Compound, Space group, Case, Theory, Remark, Result, measured
orthorhombic IrTiSi2, "Pmn21, orthorhombic", -, r2SCAN meta-GGA, -, DOS within ~0.2 eV of EF 0.477 states/eV per atom, -
orthorhombic CuLa4LiO8, "Cmmm, orthorhombic", "neutral F interstitial defect (F_i), 28-atom cell, from the pure elements", r2SCAN meta-GGA, doubtful: it includes the strain energy of another functional's geometry, formation energy -0.87 eV, -
Sr2NiWO6, I4/m, -, DFT (PBEsol), -, unit cell dimension a 5.517 Å; c lattice constant 7.913 Å, "a = 5.564, c = 7.902 Å (292 K, powder XRD)"
orthorhombic ordered Sn0.5Ge0.5Se, "Pmc21, orthorhombic", "2D sheet, 2 layers", rev-vdW-DF2, doubtful, electron affinity 3.46 eV, -
ordered GaTe0.75S0.25, -, 2D sheet, vdW-DF-cx, doubtful, ionisation energy 5.52 eV, -
Mo3ReS8, Pm, "sheet, 1 layer", PBE+D3(BJ), -, average nearest-neighbor distance ⟨dNN⟩ 2.389 Å; vertical height h between the lowest and highest atoms 3.188 Å; unit cell dimension a 3.141 Å; length of lattice vector b 11.02 Å, -
trigonal ordered In0.5Ga0.5As, "P3m1, trigonal", "(11-20) facet, 8.3 Å film", PET-OMat-S+D3(BJ) (machine-learned potential), -, surface energy γ 0.61 J m⁻², -
LuNbO4, P2/c, "(001) surface, 10.4 Å film", DFT (PBEsol), -, surface energy γ 1.04 J m⁻², -
Zn2NiPt, -, "(110)-oriented film, about 9 Å thick ({101} on the underlying tetragonal axes)", DFT (PBE), -, DOS within ~0.2 eV of EF 0.391 states/eV per atom, -
α-germanium monoselenide, "Pnma, orthorhombic", "2D sheet, 2 layers", HSE06@PBE, -, calculated Eg 1.56 eV, "GeSe (Pnma): band gap 1.26 eV (nanostructure, 4 layers, diffuse reflectance)"
rhombohedral BAlP2, "R3m, rhombohedral", "neutral B antisite on the Al site (BAl), 28-atom cell, from the pure elements", DFT (PBEsol), -, formation energy 0.04 eV, -
TaNbC, P3m1, "neutral Ta-on-Nb antisite, 27-atom cell, from the pure elements", DFT (PBE), -, formation energy -0.13 eV, -
orthorhombic Ga3In2AlSb6, "C222, orthorhombic", -, DFT (PBE), -, DOS within ~0.4 eV of EF 0.424 states/eV per atom; mixing energy relative to InGaSb2 and AlGaSb2 in the C222 structure -5.995 meV per atom, -
orthorhombic NiTiSi2, "Pmmn, orthorhombic", -, DFT-LDA, -, DOS within ~0.2 eV of EF 0.347 states/eV per atom, -
trigonal NbSSe, "P-3m1, trigonal", -, r2SCAN meta-GGA, doubtful, DOS within ~0.4 eV of EF 0.680 states/eV per atom, -
hexagonal gallium(III) nitride, -, "(10-10) facet, 11.2 Å film", revPBE, -, ionisation energy 5.41 eV, GaN (P63mc): ionisation energy 7.5 eV (p-type; sum of electron affinity and band gap)
monoclinic niobium oxide diiodide (NbOI2), "C2, monoclinic", "2D sheet, 3 layers", DFT-LDA, doubtful, ionisation energy 5.11 eV, -
Ta, Pm-3n, "(001) surface, 8.5 Å film", PBE+rVV10L, doubtful: it includes the strain energy of another functional's geometry, surface energy γ 3.02 J m⁻², Ta (Im-3m): mean surface energy 2.5 J/m² (solid at melting point)
rhombohedral ordered Ge0.25Si0.75, "R-3, rhombohedral", -, PET-OMAD-S (machine-learned potential), -, mean atomic volume 18.3 Å^3/atom, -
lithium indium sulfide (LiInS2), -, "(11-20)-oriented film, about 8 Å thick (on the ordered crystal's own axes)", PBE+D4, -, electron affinity 4.08 eV, -
TaN, -, "(10-10) film, about 8 Å thick", DFT (PBE), -, work function Φ 3.89 eV, -
monoclinic AlGa2PAs2, "Cm, monoclinic", "(010) facet, 4.0 Å film", r2SCAN meta-GGA, -, ionisation energy 5.74 eV, -
VHfO4, -, "(110)-oriented film, about 7 Å thick ({100} on the underlying tetragonal axes)", r2SCAN meta-GGA, -, ionisation energy 5.20 eV, -
hexagonal ordered Ta0.5Nb0.5C, "P-6m2, hexagonal", -, DFT (PBEsol), -, DOS within ~0.2 eV of EF 0.451 states/eV per atom; mean Fermi speed 5.923 10⁵ m/s, -